First-principles data

| Formula | Space group | System | Method | Remark | Result | expt. |
|---|---|---|---|---|---|---|
| Ba1 Bi2 Na2 Sr1 | P-4m2 | - | N12 | doubtful | ⟨ε∞⟩ 9.027; n∞ (orientational average) 3.005 | - |
| N1 Ta1 | Pm-3m | - | HSE | - | average volume per atom 12.5 Å³/atom | N1 Ta1 (P6/mmm): volume = 11.31 Å³/atom (diffraction) |
| Nb3 Rh1 | Pm-3n | uniaxially strained by -0.5% along [110] | PET-OMat-S (machine-learned potential) | without LO-TO splitting | highest optical phonon frequency at Γ 295 1/cm | - |
| chalcopyrite ZnGeAs2 | I-42d | +1.2% biaxial strain in the (110) plane | LC-ωPBE | - | calculated smallest valence-to-conduction band gap at the same k-point 5.608 eV; strain energy Es 3.639 meV/atom; average of the two in-plane principal stresses (tension taken as positive) 2.238 GPa | unstrained ZnGeAs2 (chalcopyrite, I-42d): band gap = 1.15 eV (at Γ) |